DFT results

Q: What does AM05 give for HfSnO4 (Cmmm) (-1.5% biaxial strain in the (100) plane)?
A: The calculated direct band gap is 2.502 eV.

Task: estimate the r²SCAN result for HfTiO4 (I41md).
Answer: ρ_calc 7.000 g/cm³, average nearest-neighbor distance 1.970 Å, lattice parameter a 6.678 Å, lattice constant c 6.177 Å and average nearest-neighbor distance at the 6-coordinate Ti site 1.979 Å
In the lab, HfTiO4 (Pbcn) shows a density of 7.21 g/cm³.

Task: estimate the vdW-DF result for hexagonal TiVP (P-62m).
Answer: mean density of states in a window of roughly ±0.2 eV centred on E_F 1.261 states/eV per atom

Task: estimate the r²SCAN result for cubic Cs2RbPF6 (Fm-3m).
Answer: ρ_calc 4.088 g/cm³, average nearest-neighbor distance 2.319 Å, lattice parameter a 9.308 Å and average nearest-neighbor distance at the 6-coordinate P site 1.987 Å

Q: What does r²SCAN+D3(BJ) give for rhombohedral Sc2BiAsO6 (R3m)?
A: The electron band mass is 0.68 m₀.

Q: What does HSE06+BSE give for rhombohedral LuGaO3 (R32)?
A: The n at 589 nm including e–h interaction is 2.107.

Task: estimate the PET-OMAD-S (machine-learned potential) result for tetragonal Sc2RuNi (P4/mmm).
Answer: Voigt–Reuss–Hill shear modulus 54.47 GPa, Young's modulus (Voigt–Reuss–Hill average) 142.3 GPa, elastic stiffness constant C11 219.0 GPa, elastic stiffness constant C12 79.19 GPa, elastic stiffness constant C13 77.13 GPa and elastic stiffness constant C33 199.3 GPa

Q: What does PET-OMat-S (machine-learned potential) give for hexagonal TiBiTe2 (P-6m2) (remark: without LO-TO splitting)?
A: The highest Γ-point phonon frequency is 296 cm^-1.

Task: estimate the PBEsol result for 3R-CuInO2 (-0.75% [11-20] uniaxial strain) (remark: without LO-TO splitting).
Answer: highest Γ-point phonon frequency 657 cm^-1
When unstrained CuInO2 (3-layer polytype, R-3m) is measured, the highest zone-centre phonon is 678 cm⁻¹ (powder, Raman).

Task: estimate the HISS result for orthorhombic NiAu5 (Cmmm).
Answer: mean density of states in a window of roughly ±0.2 eV centred on E_F 0.257 states/eV per atom

Q: What does HSE06 give for monoclinic CaIn2SiGe (C2/m)?
A: The mean density of states in a window of roughly ±0.4 eV centred on E_F is 0.094 states/eV per atom and the alloy formation enthalpy from the P-3m1 parent compounds CaIn2Ge2 and CaIn2Si2 is 0.871 meV per atom.

Q: What does PET-OMAD-S (machine-learned potential) give for trigonal Ga2Al2P3Bi (P3m1) (remark: without LO-TO splitting)?
A: The highest Γ-point phonon frequency is 422 cm^-1.

Q: What does PET-OMat-S (machine-learned potential) give for orthorhombic Ba2Ag3P (Pmm2)?
A: The lowest zone-centre optic mode frequency (negative when imaginary) is 50.04 cm^-1.

Q: What does EAM (force field) give for cubic TaPtAl (F-43m)?
A: The elastic stiffness constant C11 is 57.05 GPa, the elastic stiffness constant C12 is 98.29 GPa and the elastic stiffness constant C44 is -52.92 GPa.

Q: What does LDA give for half-Heusler ScPdBi (F-43m)?
A: The ΔE_f is -0.9 eV/atom.

Q: What does HSE06 give for cubic CrFe4Pd (F-43m) (remark: without LO-TO splitting)?
A: The highest Γ-point phonon frequency is 363 cm^-1.